Computed values

Pb2O3 (R3c) / r2SCAN / volume per atom 15.3 Å3/atom [observed: Pb2O3 (P21/c): volume 15.28 Å³/atom (diffraction)]
MnIrB4 (Pmm2) / r2SCAN+rVV10 / volume per atom 8.6 Å3/atom
Li2BeF4 (R-3) / r2SCAN / volume per atom 10.7 Å3/atom [observed: volume 10.82 Å³/atom (diffraction)]
RhO2 (Pa-3) / r2SCAN / volume per atom 9.5 Å3/atom